First-principles data

[r²SCAN+rVV10] TlLuSe2 [R-3m]: volume = 28 A^3/atom
[DFT (r2SCAN)] LaAgCdP2 [P3m1]: volume = 23 A^3/atom
[hybrid DFT (HSE06)] RbLuO2 [R-3m]: volume = 16 A^3/atom; vs experiment: volume = 15.98 Å³/atom (diffraction)
[r²SCAN+rVV10] K2TiF6 [P-3m1]: volume = 14 A^3/atom; vs experiment: volume = 14.63 Å³/atom (diffraction)
[DFT (r2SCAN)] K3AlF6 [Fm-3m]: volume = 16 A^3/atom
[hybrid DFT (HSE06)] chalcopyrite BeSnAs2 [I-42d]: volume = 22 A^3/atom
[DFT (LDA)] La3In [P63/mmc]: volume = 30 A^3/atom; vs experiment: La3In (Pm-3m): volume = 32.88 Å³/atom (diffraction)